compound & space group & case & theory & remark & result & experiment \\
\hline
MoVSSeTe2 & P3m1 & - & WC & - & N(E) within ~0.4 eV of EF 0.365 states/eV per atom; degree of spin polarisation around EF -21.52 %; largest atomic spin magnetic moment 0.667 μB & - \\
GaB5N5P & P3m1 & - & LDA & - & N(E) within ~0.4 eV of EF 0.253 states/eV per atom & - \\
In & Pm-3m & - & LDA (VWN) & - & N(E) within ~0.4 eV of EF 0.559 states/eV per atom & - \\
Mo2WN3 & P-6m2 & -1% [0001] uniaxial strain & LDA & - & N(E) within ~0.4 eV of EF 0.443 states/eV per atom & - \\
Au4Hf3 & R-3 & - & r²SCAN+SOC & - & N(E) within ~0.4 eV of EF 0.731 states/eV per atom & - \\
NiCoTi2Ge2 & Pmn2_1 & under biaxial strain of +2.4% in the (001) plane, other dimensions fixed & r2SCAN & - & N(E) within ~0.4 eV of EF 0.704 states/eV per atom & - \\
Zn7SeTe6 & R-3m & at the lattice parameters of Cd7SeTe6 & PBE & doubtful & N(E) within ~0.4 eV of EF 0.451 states/eV per atom & - \\
VWO4 & Cmmm & spin-polarized, FM & PBEsol & - & N(E) within ~0.4 eV of EF 0.519 states/eV per atom; degree of spin polarisation around EF 41.57 %; largest atomic spin magnetic moment 1.602 μB & - \\
Li2Zn2GaSb & Pm & -3.6% biaxial strain in the (001) plane & PBE+D3(BJ) & - & N(E) within ~0.4 eV of EF 0.157 states/eV per atom & - \\
Fe3SSe2 & P4/nmm & - & LDA & - & N(E) within ~0.4 eV of EF 0.719 states/eV per atom & - \\
HfTi3Ge2Si6 & P2 & +1.5% biaxial strain in the (001) plane & PBE & - & N(E) within ~0.4 eV of EF 0.369 states/eV per atom; strain energy 5.518 meV atom⁻¹; ⟨σ∥⟩ (tension positive) 3.959 GPa & - \\
ordered Hf0.875Zr0.125C & C2/m & - & LDA & - & N(E) within ~0.4 eV of EF 0.141 states/eV per atom & - \\
Pt2GeSi & Pmc21 & - & LDA & - & N(E) within ~0.4 eV of EF 0.253 states/eV per atom & - \\
Cu3CeBa2O7 & Pmmm & - & LAK & - & N(E) within ~0.4 eV of EF 0.270 states/eV per atom & - \\
VNb3Se6 & P6_322 & - & PBEsol & - & N(E) within ~0.4 eV of EF 0.213 states/eV per atom; degree of spin polarisation around EF 61.56 %; largest atomic spin magnetic moment 1.813 μB & - \\
ordered Ga0.125Al0.875As & C2/m & -1.5% [100] uniaxial strain & PBEsol & - & N(E) within ~0.4 eV of EF 0.229 states/eV per atom; strain energy 1.814 meV atom⁻¹; uniaxial stress (+ tensile, − compressive) -2.184 GPa & - \\
Pd3Nb4P8 & P-4m2 & - & BLYP & - & N(E) within ~0.4 eV of EF 0.418 states/eV per atom & - \\
Chevrel phase FeMo6Se8 & - & - & PBE & - & N(E) within ~0.4 eV of EF 0.621 states/eV per atom; degree of spin polarisation around EF -15.27 %; largest atomic spin magnetic moment 3.138 μB & - \\
Cr3O & P-31c & - & PBEsol & - & N(E) within ~0.4 eV of EF 1.121 states/eV per atom & - \\
CoKF3 & P4/mmm & - & PBEsol & - & N(E) within ~0.4 eV of EF 0.689 states/eV per atom; largest atomic spin magnetic moment 2.582 μB & ordered moment = 3.33 μB (powder, for Co, neutron diffraction) \\
NbSiC2 & P3m1 & - & WC & - & N(E) within ~0.4 eV of EF 0.412 states/eV per atom & - \\
ReMoW2Te8 & Pmm2 & - & LAK & - & N(E) within ~0.4 eV of EF 0.207 states/eV per atom & - \\
ordered In0.5Al0.5MnSn & P4mm & spin-polarized, FM & PBEsol & - & N(E) within ~0.4 eV of EF 0.618 states/eV per atom; degree of spin polarisation around EF -21.04 %; largest atomic spin magnetic moment 2.917 μB & - \\
CSi2 & Cm & - & PBEsol & - & N(E) within ~0.4 eV of EF 0.094 states/eV per atom; shear modulus (VRH average) 88.43 GPa; Young's modulus (Voigt–Reuss–Hill average) 219.6 GPa & - \\
Co3NiSi8 & R-3m & -1% uniaxial strain along [1-100] & LDA & - & N(E) within ~0.4 eV of EF 0.258 states/eV per atom; strain energy 0.830 meV atom⁻¹; uniaxial stress (+ tensile, − compressive) -2.205 GPa & - \\
HfWO4 & P21/c & -0.5% uniaxial strain along [010] & LDA & - & N(E) within ~0.4 eV of EF 0.555 states/eV per atom; strain energy 0.116 meV atom⁻¹; uniaxial stress (+ tensile, − compressive) -0.552 GPa & - \\
Nb2Se5 & Pbam & pressure: 2 GPa & PBEsol & - & N(E) within ~0.4 eV of EF 0.270 states/eV per atom; H − H(I4/mmm) -328.0 meV atom⁻¹ & - \\
ordered Sn0.5Si0.5Ge4C & Cm & -0.8% (010) biaxial strain & PBE & - & N(E) within ~0.4 eV of EF 0.095 states/eV per atom & - \\
Al2Nb3Ti3C4 & P3m1 & +1.5% (0001) biaxial strain & LDA & - & N(E) within ~0.4 eV of EF 0.329 states/eV per atom & - \\
SnNbS4 & P2/m & at the lattice parameters of VSnS4 & rVV10 & - & N(E) within ~0.4 eV of EF 0.351 states/eV per atom & - \\
C14 Cr2Ti & P6_3/mmc & - & BLYP & - & N(E) within ~0.4 eV of EF 0.812 states/eV per atom & - \\
TaAlSe4 & P-6m2 & - & r²SCAN+rVV10 & doubtful & N(E) within ~0.4 eV of EF 0.666 states/eV per atom & - \\